fluorite-type SrF2 was studied in rev-vdW-DF2, where its theoretical band gap equals 6.71 eV.

siderite (FeCO3) in R-3c was studied in revTPSS, where its volume equals 9.7 Å³/atom. In experiments on it, the volume is 9.75 Å³/atom (diffraction).

B6P in R-3m, no. 166 was studied in r2SCANh, where its theoretical band gap equals 3.21 eV. In experiments on it, the band gap is 3.3 eV (300 K, indirect).

Within DD-RSH-CAM with spin-orbit coupling, K2Te in Fm-3m, no. 225 (r2SCAN+rVV10 optimized structure) is found to have a theoretical least direct gap of 4.05 eV.

zircon-type TbPO4 was studied in DFT (LDA) (remark: without LO-TO splitting), where its top optical phonon equals 1062 cm-1. Measurements on it find a highest zone-centre phonon of 1048 cm⁻¹ (295 K, micro-Raman).

Within BLYP, HgCr2S4 in Fd-3m, no. 227 (remark: the same as without the splitting, since it is a metal in BLYP) is found to have a highest phonon at Γ with LO-TO splitting of 342 cm⁻¹.

Within HSEsol, eitelite Na2Mg(CO3)2 is found to have a theoretical band gap of 6.59 eV.

LaAu in Pnma, no. 62 was studied in RPBE, where its lattice constant a equals 7.724 Å, its lattice constant b equals 4.959 Å and its lattice constant c equals 6.023 Å. Measurements on LaAu (Pnma) find a = 7.605 Å (single crystal, 295 K, single-crystal X-ray diffraction, on the paper's own axes).

rock-salt LaS in Fm-3m, no. 225 was studied in BEEF-vdW, where its isotropic shear modulus equals 39.3 GPa, its isotropic Young's modulus equals 101 GPa, its isotropic Poisson's ratio equals 0.282, its elastic constant C11 equals 186 GPa, its elastic constant C12 equals 22.7 GPa and its elastic constant C13 equals 22.7 GPa.

Within PBE+D3, rutile IrO2 is found to have an energy of formation of -0.79 eV/atom. Experiment gives it a formation enthalpy of -243 kJ/mol (298 K, Barin thermochemical tables).

fluorite CdF2 was studied in HSEsol, where its elastic constant C33 equals 198 GPa, its elastic constant C44 equals 23.9 GPa and its elastic constant C66 equals 23.9 GPa. As measured, it has a C44 of 22 GPa (fluorite, single crystal, 295 K).

BN in F-43m, no. 216 (with r2SCAN cell and atomic positions) was studied in DFT-PBEsol (remark: on the structure from r²SCAN, of the electrons alone, at long wavelengths), where its refractive index equals 2.15 and its birefringence equals 0.000. Experiment gives BN (F-43m) a refractive index of 2.117 (zincblende, nominally at 540-590 nm). Experiment gives BN (hexagonal layered (hBN), P63/mmc) a size of the birefringence of 0.9 (single crystal, at 250 nm, optically negative, imaging spectroscopic ellipsometry).

MgNb2O6 in Pbcn was studied in HSE06+D3, where its static permittivity equals 20.4. As measured, it has a static permittivity of 21.4 (ceramic, at microwave frequencies).

LaFe4Sb12 in Im-3 was studied in rVV10, where its elastic constant C33 equals 176 GPa, its elastic constant C44 equals 43.7 GPa and its elastic constant C66 equals 43.7 GPa.

Within PBE+D3, Ba2GdNbO6 in I4/m is found to have a volume of 15.3 Å³/atom. As measured, Ba2GdNbO6 (I4/m) has a volume of 15.33 Å³/atom (diffraction).

Within BEEF-vdW, LaAuSb2 in P4/nmm is found to have a lattice constant a of 4.524 Å and a lattice constant c of 10.613 Å. In experiments on LaAuSb2 (P4/nmm), a = 4.434, c = 10.472 Å (tetragonal ZrCuSi2 type, powder XRD).

Ag2GeS3 in Cmc21, no. 36 was studied in OFR2, where its theoretical band gap equals 0.58 eV. In the lab, Ag2GeS3 (Cmc21) shows a band gap of 1.98 eV (optical absorption edge).

CoTiO3 in R-3, no. 148 (r2SCAN+rVV10 optimized structure) was studied in DFT-HSE06 (remark: on the structure from r²SCAN+rVV10), where its electronic permittivity equals 5.27. Measurements on CoTiO3 (R-3) find an electronic permittivity of 5.18 (ilmenite, single crystal, in the basal plane, 300 K, far-infrared reflectivity fit).

Within vdW-DF-cx, Mn2SiO4 in Pnma is found to have a volume of 11.4 Å³/atom. Measurements on it find a volume of 11.62 Å³/atom (diffraction).

Within DFT-r2SCAN, Na3Sn2ClF6 in R-3c, no. 167 is found to have a volume of 16.8 Å³/atom.

Within HSE06+D3, calcite-type FeBO3 in R-3c, no. 167 (remark: D3 may have made this false) is found to have a highest phonon at Γ with LO-TO splitting of 1405 cm⁻¹.

mullite-type Bi2Ga4O9 was studied in RPBE, where its lattice constant a equals 8.181 Å, its lattice constant b equals 8.568 Å and its lattice constant c equals 6.059 Å. In the lab, it shows a = 7.934, b = 8.301, c = 5.903 Å (diffraction, on the paper's own axes).

Ag2PdO2 in Immm was studied in DFT-PBEsol, where its energy of formation equals -0.21 eV/atom.

Within vdW-DF2, Cu2NiSn in Fm-3m is found to have a lattice constant a of 6.302 Å. Experiment gives it a = 5.92 Å (Cu2AlMn type (L21)).